When InTa3 [Pm-3n] is calculated with r2SCAN meta-GGA, the cell volume per atom is 18.6 Å3/atom. When CGaN5Sr4 [P21/c] is calculated with r2SCAN meta-GGA, the cell volume per atom is 16.8 Å3/atom. In the lab, CGaN5Sr4 (P21/c) shows a volume of 16.73 Å³/atom (150 K, diffraction).